* 3C-carborundum in F-43m, No. 216, (111)-plane biaxial strain: +1%: r2SCAN (remark: without LO-TO splitting) highest optical phonon frequency at Γ 793 cm-1 [expt.: unstrained SiC (3C (zinc blende), F-43m): highest zone-centre phonon 797.5 cm⁻¹ (292 K, FTIR reflectance)]